Hg2Ru2O7 [Fd-3m] by PBEsol+DMFT at 600 K, paramagnetic => instantaneous on-site magnetic moment m_inst (DMFT) 2.273 μ_B, local magnetic moment at long times in dynamical mean-field theory 1.76 μ_B, DMFT spectral gap in the paramagnetic state 0.0 eV
LiUO2(PO4)·4H2O [P4/n, No. 85] by r²SCAN+rVV10 => atomic volume 10.1 Å^3/atom; vs experiment: volume = 10.53 Å³/atom (diffraction)